Simulation summary

The (11-20) facet of CaIn2P2 (calcium indium phosphide) [P63/mmc] (slab thickness = 4.0 Å) was studied in PW91, where its conduction band minimum below the vacuum level equals 3.48 eV.
VTiSi4 [C2/m] was studied in PET-MAD-S 1.6 (machine-learned potential), where its formation energy from the elements equals -0.43 eV per atom.
ordered CdTe0.25Se0.75 [P-43m] was studied in optB88-vdW, where its atomic volume equals 31.6 A^3/atom.
Within SevenNet-0+D3(BJ) (machine-learned potential), O-site F (site 3 of 3) in HfSn3O8 (hafnium tin oxide) [C2/m] (site fraction 1/16) is found to have an energy of substitution of 0.48 eV.
Te-site Bi in magnesium telluride [Cmc21] (1-in-16 doping, with +1.5% equibiaxial strain parallel to (10-10)) was studied in GGA-PBE, where its energy of substitution equals 2.60 eV.
Within BLYP, neutral F at an interstitial site in Al1 As3 Ga5 P3 [Pm] (24-atom simulation cell, with respect to the elemental phases) (remark: doubtful: it includes the strain energy of another functional's geometry) is found to have a formation energy E_f of -1.68 eV.
Within PW91, the (1 1 0) facet of iron monoaluminide [Pm-3m] (slab thickness = 6.0 Å) is found to have an average DOS within approximately ±0.2 eV of the Fermi level of 1.232 states/eV per atom, an electron spin polarization in an energy window around E_F of -68.70 % and a maximum local spin moment of 1.704 Bohr magnetons.
MgMn6Sn3Ge3 (magnesium manganese tin germanide) [P-6m2] was studied in r²SCAN, where its density equals 7.169 g cm⁻³, its mean nearest-neighbor separation equals 2.650 Å, its a equals 5.247 Å, its c-axis length equals 9.014 Å, its average nearest-neighbor distance around Sn (CN = 6) equals 2.735 Å and its average nearest-neighbor distance around Ge (CN = 6) equals 2.668 Å.
Within PET-OMAD-S (machine-learned potential), the (0001) facet of hexagonal-diamond germanium (H-terminated 13.4 Å slab) is found to have an E_surf with the bulk solid and H2 molecules as reference states of 0.270 J/m².
Experimentally, the (111) surface of Cu2O (Pn-3m) has an ionisation energy of 5.54 eV (cuprite, simple cubic, (111) face, 300 K, photoemission with 6 eV laser light). The (1 1 1) facet of red copper oxide [Pn-3m] (slab thickness = 5.0 Å) was studied in GGA-PBE, where its ionisation energy equals 5.24 eV.
Within PET-OMAD-S (machine-learned potential), ordered Si0.5Sn0.125Ge0.375 [Pm-3m] is found to have a G_H of 34.99 GPa, a Hill-averaged Young's modulus of 92.09 GPa, a Poisson's ratio from the Hill-averaged bulk and shear moduli of 0.316, a polycrystalline P-wave velocity of 5.082 km/s, a shear sound speed (polycrystalline) of 2.637 km/s and a Debye temperature (elastic) of 332.1 K.
Within GGA-PBEsol, neutral Nb on the Ti site in HfTiNbN3 (hafnium titanium niobium nitride) [Imm2] (30 atoms per supercell) is found to have an average displacement of first-nearest-neighbor atoms away from the defect site of 0.052 Å and a largest displacement of a host atom of 0.066 Å.
Within GGA-PBEsol, the (1 0 0) facet of rutile ruthenia (slab thickness = 11.2 Å) is found to have a γ_surf of 1.67 J/m².
The (1 0 0) facet of Mn-Ga-Sn compound MnGaSn [P4/nmm] (slab thickness = 6.1 Å) was studied in LDA, where its average DOS within approximately ±0.2 eV of the Fermi level equals 0.775 states/eV per atom, its electron spin polarization in an energy window around E_F equals -23.20 % and its maximum local spin moment equals 2.380 Bohr magnetons.
Within revPBE+D3(BJ), ordered Ga0.5Al0.5P [Cm] (remark: doubtful: it includes the strain energy of another functional's geometry) is found to have a formation energy from the elements of -0.44 eV per atom.
The (100) surface of LiBGeO4 [I-4] (9.0 Å film) was studied in HSE, where its calculated band gap E_g equals 5.21 eV.